Simulation summary

formula & symmetry & system & theory & remark & result & experimental value \\
\hline
CaCd$_2$Cs$_2$S$_4$ & C2/m, No. 12 & (010) facet, d$_{slab}$ = 8.4 Å & DFT (PBEsol) & - & electron affinity 2.68 eV & - \\
HgMgS$_2$ & Pna2$_1$, No. 33 & (100) facet, d$_{slab}$ = 10.6 Å & DFT (PBEsol) & - & ionization potential 6.08 eV & - \\
indium vanadate & I4$_1$/a, No. 88 & - & MACE-MPA-0 (machine-learned potential) & - & elastic constant C44 21.93 GPa; Poisson's ratio (Hill average) 0.401; longitudinal speed of sound in a polycrystal 5.463 km/s; transverse speed of sound in a polycrystal 2.222 km/s; elastic Debye temperature 332.2 K & - \\
strontium orthosilicate & Fddd, No. 70 & - & MACE-MPA-0 (machine-learned potential) & - & shear modulus (Hill average) 35.03 GPa; Young's modulus (Hill average) 92.21 GPa; highest zone-centre vibration of the computed cell 867.7 cm⁻¹; Poisson's ratio (Hill average) 0.316; longitudinal speed of sound in a polycrystal 5.682 km/s; transverse speed of sound in a polycrystal 2.945 km/s & - \\
As$_2$Fr$_2$Sb & C2/m, No. 12 & - & hybrid DFT (HSE06) & - & mean distance from Sb to its 2 nearest neighbours 2.576 Å; mean distance from As to its 2 nearest neighbours 2.478 Å & - \\
MgRhSi$_2$ & Cmcm, No. 63 & (010) facet, d$_{slab}$ = 13.4 Å & HSE12s & - & calculated band gap 0.00 eV & - \\
Mg$_3$SeTe$_2$ & Cc, No. 9 & (010) facet, d$_{slab}$ = 13.3 Å & DFT (r2SCAN) & - & surface energy 0.44 J/m² & - \\
CdHgSeTe & Pmc2$_1$, No. 26 & - & DFT (PBEsol) & - & volume 31.3 Å³ per atom & - \\
Ni3Ti-type Pd$_3$Ti & - & substitutional Sn impurity at the Ti site (site 2 of 2), substitution level 1/12 & r²SCAN-L & doubtful: it includes the strain energy of another functional's geometry & substitution energy 0.53 eV & - \\
CoCr$_5$Mn$_3$ & Imm2, No. 44 & - & DFT (PBEsol) & - & density 8.219 g/cm³; mean distance to the nearest neighbour 2.389 Å; lattice constant a 2.801 Å; lattice constant b 8.352 Å; lattice constant c 8.357 Å; mean distance from Mn to its 12 nearest neighbours 2.535 Å & - \\
Al$_4$CuRu$_3$ & Pmmm, No. 47 & substitutional Pb impurity at the Al site (next to 6 Al and 8 Ru), substitution level 1/16 & hybrid DFT (HSE06) & - & substitution energy 3.33 eV & - \\
GeRuTa & P$\bar{6}$m2, No. 187 & (11$\bar{2}$0) facet, d$_{slab}$ = 6.4 Å & GAM & - & surface energy 2.55 J/m² & - \\
Mo$_3$Ta & P$\bar{1}$, No. 2 & - & hybrid DFT (HSE06) & - & density of states within about 0.4 eV of the Fermi level 0.384 states/eV per atom & - \\
HgLi$_2$Se$_4$Si & I$\bar{4}$2m, No. 121 & (100) facet, d$_{slab}$ = 14.3 Å & SevenNet-0 (machine-learned potential) & - & surface energy 0.30 J/m² & - \\
CdHg$_2$SSe$_2$ & Cmc2$_1$, No. 36 & - & Stillinger-Weber (force field) & - & bulk modulus 56 GPa & - \\
Nb$_3$S$_4$ & P6$_3$/m, No. 176 & substitutional K impurity at the Nb site, substitution level 1/12 & DFT (PBEsol) & - & density of states within about 0.4 eV of the Fermi level 0.421 states/eV per atom & - \\
wolframite-type ScNbO4 & P2/c & (010) surface, 11.3 Å film & mBEEF & - & calculated smallest direct gap 4.221 eV & bulk ScNbO4 (monoclinic wolframite-type, P2/c): band gap 4.8 eV (powder, UV-vis diffuse reflectance) \\
Cd$_2$S$_2$TeZn & Imm2, No. 44 & (010) facet, d$_{slab}$ = 8.4 Å & hybrid DFT (HSE06) & - & surface energy 0.33 J/m² & - \\
Ru3Ir2NiAl2 & - & (110) film, about 8 Å thick (on the ordered crystal's own axes) & DFT (PBEsol) & - & lattice constant a 3.861 Å; lattice constant b 14.06 Å; mean distance to the nearest neighbour 2.510 Å; height between the outermost atoms 6.164 Å & - \\
nickel bismuthide & Cmcm, No. 63 & (100) facet, d$_{slab}$ = 3.7 Å & HSE03+SOC & doubtful: it includes the strain energy of another functional's geometry & surface energy 0.44 J/m² & - \\
Ga$_4$ScTi$_2$ & I4/mmm, No. 139 & (101) facet, d$_{slab}$ = 16.6 Å & DFT (r2SCAN) & - & work function 4.54 eV & - \\
CaMg$_2$MnSe$_4$ & Fmmm, No. 69 & neutral Mn vacancy, 32-site supercell & PBEsol+U & - & net spin moment of the cell 3 μB; largest spin moment on one atom 4.544 μB & - \\
3R-CuO$_2$Sc & - & substitutional Mn impurity at the Sc site, substitution level 1/13 & r²SCAN+rVV10 & - & calculated widest gap near the Fermi level 1.660 eV; calculated gap between filled and empty levels 0.000 eV & undoped CuO2Sc (3-layer polytype, R-3m): optical gap 3.88 eV (powder, UV-vis absorption spectra) \\
Fe$_5$NiPd$_2$Pt$_2$ & P4mm, No. 99 & - & SevenNet-0 (machine-learned potential) & - & energy of formation -0.09 eV per atom & - \\